DFT results

GdCuS2 (space group P2_1/c) was studied in PBE+U, where its unit-cell edge length a equals 6.433 Å, its lattice constant b equals 7.082 Å, its lattice parameter c equals 6.811 Å and its β (conventional cell) equals 97.40 °. In experiments on it, a = 6.439, b = 7.04, c = 6.739 Å (X-ray diffraction, on the paper's own axes).
Ag2InSn (space group P-6m2) was studied in PBE, where its unit-cell edge length a equals 3.317 Å, its lattice parameter c equals 9.302 Å, its crystallographic density Dx equals 8.416 g cm⁻³ and its mean distance to the closest neighbouring atom equals 2.991 Å.
Within PBE+D3(BJ), wurtzite CdS (space group P63mc) is found to have a unit-cell edge length a of 4.135 Å, a lattice parameter c of 6.739 Å, a crystallographic density Dx of 4.808 g cm⁻³, a mean distance to the closest neighbouring atom of 2.529 Å and a minimum distance from Cd to any other atom of 2.529 Å. Experimentally, it has a = 4.135, c = 6.749 Å (hexagonal) and a density of 4.84 g/cm³ (300 K).
SrY2CoO5 (space group Immm) (ε_biax = -2.4% in the (001) plane) was studied in PBEsol, where its unit-cell edge length a equals 3.537 Å, its lattice constant b equals 5.492 Å, its lattice parameter c equals 11.47 Å, its crystallographic density Dx equals 6.027 g cm⁻³, its mean distance to the closest neighbouring atom equals 2.154 Å and its distance from oxygen to the closest atom in its first coordination shell equals 1.768 Å.
BPO4 (space group P2_1) (15 GPa) was studied in PBEsol, where its unit-cell edge length a equals 4.007 Å, its lattice constant b equals 7.065 Å, its lattice parameter c equals 4.317 Å, its crystallographic density Dx equals 3.239 g cm⁻³ and its mean distance to the closest neighbouring atom equals 1.449 Å. Experiment gives BPO4 (tetragonal, I-4) a density of 2.804 g/cm³ (X-ray density, grown by chemical transport).
GeSb2Se4 (space group I-4m2) was studied in rev-vdW-DF2, where its unit-cell edge length a equals 5.714 Å, its lattice parameter c equals 11.25 Å, its crystallographic density Dx equals 5.714 g cm⁻³, its mean distance to the closest neighbouring atom equals 2.822 Å and its minimum distance from Ge to any other atom equals 2.780 Å.
AlB3N4 (space group P-6m2) was studied in rVV10, where its unit-cell edge length a equals 2.713 Å, its lattice parameter c equals 13.76 Å, its crystallographic density Dx equals 2.185 g cm⁻³ and its mean distance to the closest neighbouring atom equals 1.567 Å.
Ag2Mn3BiO8 (space group R-3m) was studied in PBE+U, where its unit-cell edge length a equals 6.083 Å and its lattice parameter c equals 16.95 Å.
Within PBE, HgCd2Zn2S5 (space group R3m) is found to have a unit-cell edge length a of 4.053 Å, a lattice parameter c of 50.21 Å, a crystallographic density Dx of 4.996 g cm⁻³, a mean distance to the closest neighbouring atom of 2.444 Å, a distance from cadmium to the closest atom in its first coordination shell of 2.533 Å and a distance from Cd to its farthest first-shell neighbor of 2.557 Å.
Mg2ZnO3 (space group P-3m1) was studied in PBE, where its unit-cell edge length a equals 3.028 Å, its lattice parameter c equals 7.395 Å, its crystallographic density Dx equals 4.580 g cm⁻³, its mean distance to the closest neighbouring atom equals 2.128 Å, its distance from zinc to the closest atom in its first coordination shell equals 2.167 Å and its distance from Zn to its farthest first-shell neighbor equals 2.167 Å.
Ca3Hg2 (space group P4/mbm) (ε_biax = +1.5% in the (110) plane) was studied in PBE, where its unit-cell edge length a equals 8.550 Å, its lattice parameter c equals 4.294 Å, its crystallographic density Dx equals 5.519 g cm⁻³, its mean distance to the closest neighbouring atom equals 3.259 Å, its distance from mercury to the closest atom in its first coordination shell equals 3.227 Å and its distance from Hg to its farthest first-shell neighbor equals 3.424 Å. Experimentally, unstrained Ca3Hg2 (U3Si2 type, P4/mbm) has a = 8.476, c = 4.197 Å.
Pb2ZrTiO6 (space group Pmm2) was studied in PBE, where its unit-cell edge length a equals 4.034 Å, its lattice constant b equals 7.987 Å, its crystallographic density Dx equals 7.520 g cm⁻³, its mean distance to the closest neighbouring atom equals 2.044 Å, its distance from oxygen to the closest atom in its first coordination shell equals 1.754 Å and its distance from O to its farthest first-shell neighbor equals 2.126 Å.